Computed values

1. NiSi (No. 59), +2.4% [010] uniaxial strain: r²SCAN volume 11.3 Å^3/atom [experiment: unstrained NiSi (Pnma): volume = 12.15 Å³/atom (diffraction)]
2. InScO3 (No. 12): GGA-PBEsol volume 12.7 Å^3/atom
3. HfSiP2I2 (No. 6), at 0.5 GPa: r²SCAN+D3(BJ) volume 28.8 Å^3/atom
4. thiospinel CuIr2S4 (No. 227), (001) in-plane biaxial strain of -1.5%: GGA-PBE volume 17.2 Å^3/atom [experiment: unstrained CuIr2S4 (Fd-3m): volume = 17.05 Å³/atom (295 K, diffraction)]
5. MoSiC2 (No. 156), at 8 GPa: GGA-PBEsol volume 11.0 Å^3/atom
6. CuAu-ordered In0.5Ga0.5Sb: r²SCAN volume 32.0 Å^3/atom
7. Ti3HfCP3 (R3m): PET-OMat-S (machine-learned potential) volume 14.7 Å^3/atom
8. Na2PbPBr (Cmmm): GGA-PBE volume 29.6 Å^3/atom